When InGa$_{2}$AlSb$_{4}$ (indium gallium aluminum antimonide) [R3m, rhombohedral] (-1.5% uniaxial strain along [0001]) is calculated with SevenNet-0 (machine-learned potential), the volume per atom is 32 Å^3/atom. We ran CHGNet 0.3.0 (machine-learned potential) on Ta$_{2}$CrV$_{2}$N$_{5}$ (tantalum chromium vanadium nitride) [P3m1, trigonal] (+1% uniaxial strain along [0001]) and found that its volume per atom is 10 Å^3/atom. We ran r2SCAN meta-GGA on body-centered cubic gold and found that its density of electronic states g(E) within roughly 0.2 eV on either side of the Fermi level is 0.272 states/eV per atom, its average electron speed at the Fermi level is 14.63 10⁵ m/s, its elastic stiffness constant C$_{11}$ is 143.6 GPa, its elastic stiffness constant C$_{12}$ is 153.5 GPa and its elastic stiffness constant C$_{44}$ is 54.63 GPa. When B$_{2}$NAs [P-6m2, hexagonal] is calculated with rev-vdW-DF2 (remark: doubtful), the formation energy per atom is 0.6 eV per atom. We ran DFT (PBE) on rock-salt HfN [Fm-3m] and found that its density of electronic states g(E) within roughly 0.2 eV on either side of the Fermi level is 0.314 states/eV per atom and its average electron speed at the Fermi level is 10.62 10⁵ m/s. When GeTiO$_{4}$ [P312, trigonal] is calculated with SevenNet-l3i5 (machine-learned potential), the volume per atom is 22 Å^3/atom. When CLYC (cesium lithium yttrium chloride) is calculated with DFT (PBEsol), the conduction-band effective mass is 1.22 m₀. When TaNbS$_{5}$ (tantalum niobium sulfide) [Pm, monoclinic] is calculated with DFT (PBE), the lattice parameter a is 4.913 Å, the b-axis lattice constant is 4.764 Å, the length of lattice vector c is 7.790 Å, the density ρ is 4.165 g cm⁻³, the average nearest-neighbour interatomic distance is 2.391 Å and the β angle of the conventional unit cell is 108.3 degrees. When MnNbO4 [Cmmm] (at 15 GPa) is calculated with DFT (PBEsol), the density of electronic states g(E) within roughly 0.2 eV on either side of the Fermi level is 0.447 states/eV per atom, the spin polarization near E$_{F}$ is -65.58 % and the largest single-site spin moment (m$_{max}$) is 2.417 Bohr magnetons. We ran DFT (PBE) on Ge$_{2}$Si [C2/m, monoclinic] and found that its lowest optical phonon frequency at Γ (imaginary shown as negative) is 85.98 cm-1. When alpha-quartz silicon dioxide (-1.2% biaxial strain in the (0001) plane) is calculated with DFT (PBEsol), the conduction-band effective mass is 0.49 m₀. In experiments on SiO2 (amorphous), the electron mass is 0.5 m_e (film, tunnelling effective mass, thermally grown thin oxide, Fowler-Nordheim tunnelling). When TiO2 [Pnma] is calculated with GFN1-xTB (tight binding) (remark: doubtful: it relaxed to a cell whose proportions differ from the given one's by over 8%), the calculated band gap is 2.1 eV. In experiments on TiO2 (TiO2(B)), the band gap is 3.0 eV (n-type). When NaLaSn$_{2}$O$_{6}$ (sodium lanthanum tin oxide) [P4/mmm, tetragonal] is calculated with DFT (PBE) (remark: without LO-TO splitting), the highest optical phonon frequency at Γ is 733 cm-1. We ran optB86b-vdW on tungsten disulphide (WS$_{2}$) [P6$_{3}$/mmc, hexagonal] (+2.4% biaxial strain in the (0001) plane, other dimensions held) (remark: without LO-TO splitting) and found that its highest optical phonon frequency at Γ is 420 cm-1. When WS2 (P63/mmc) is measured, the highest zone-centre phonon is 438 cm⁻¹ (at 300 K, by infrared reflectance, on a pressed pellet). When Al$_{2}$NP [P3m1, trigonal] (+2.4% uniaxial strain along [1-100]) is calculated with PW91, the volume per atom is 16 Å^3/atom. When Sn$_{2}$CdO$_{3}$ (tin cadmium oxide) [P4/nmm, tetragonal] (on the lattice of Sn2ZnO3) is calculated with rev-vdW-DF2, the density of electronic states g(E) within roughly 0.4 eV on either side of the Fermi level is 0.200 states/eV per atom. We ran DFT (PBE) on intermetallic AuCu$_{2}$Sn$_{3}$ [Cm, monoclinic] (+1.5% biaxial strain in the (001) plane, other dimensions held) and found that its calculated band gap is 0.0 eV. When Sn4Se3Te [Pm] is calculated with DFT-LDA, the directional harmonic mean hole mass ⟨1/m$_{h}$*⟩⁻¹ is 0.313 m₀. When hexagonal InGaO$_{3}$ (+0.5% uniaxial strain along [0001]) is calculated with DFT (PBE), the calculated E$_{g}$^dir is 1.421 eV. Experiment gives unstrained InGaO3 (β-Ga2O3 type, C2/m) a band gap of 3.3 eV (approximate). When AlB2-type titanium diboride is calculated with PET-OMat-S (machine-learned potential), the formation energy per atom is -1.0 eV per atom. Experimentally, it has a formation enthalpy of -305 kJ/mol (hexagonal). When intermetallic PdNiAg$_{2}$Sn$_{4}$ [P-3m1, trigonal] is calculated with vdW-DF-C09, the formation energy per atom is -0.1 eV per atom. We ran DFT (PBE) on NaBa6Sc [P-6m2] and found that its volume per atom is 53 Å^3/atom. We ran SCAN on magnesium zirconium trioxide (MgZrO$_{3}$) [P4mm, tetragonal] and found that its formation energy per atom is -3.1 eV per atom. When CaMnS$_{3}$ (calcium manganese sulfide) [P6$_{3}$mc, hexagonal] (on the lattice of SrMnS3) is calculated with r2SCAN meta-GGA, the net spin moment is 0.6 μB/atom.